Calculated properties

Calculations on rutile ZnF2 (P42/mnm) (at 3 GPa) with DFT-PBEsol yield a mean atomic volume of 11.3 A^3/atom. As measured, ZnF2 (P42/mnm) at ambient pressure has a volume of 11.55 Å³/atom (diffraction).

With DFT-HSE06, we obtain for trigonal GeSi3 (P3m1, trigonal) (+1.6% biaxial strain in the (0001) plane, other dimensions held) a computed minimum vertical band gap of 1.190 eV.

Calculations on A15 Nb3Ga with rVV10 yield a near-Fermi-level density of states (DOS, window half-width ≈ 0.2 eV) of 1.521 states/eV per atom.

With PBEsol on HSE06 bands with spin–orbit coupling, we obtain for trigonal MgZnSe2 (P3m1, trigonal) a directionally averaged electron mobility at room temperature of 458.4 cm²/Vs, a basal-plane electron mobility at room temperature of 481.3 cm²/Vs, a mobility of electrons parallel to the c axis at room temperature of 412.5 cm²/Vs, a direction-averaged hole drift mobility at room temperature of 34.18 cm²/Vs, a mobility of holes parallel to the basal plane at room temperature of 41.83 cm²/Vs and a hole mobility along the c axis at room temperature of 18.87 cm²/Vs.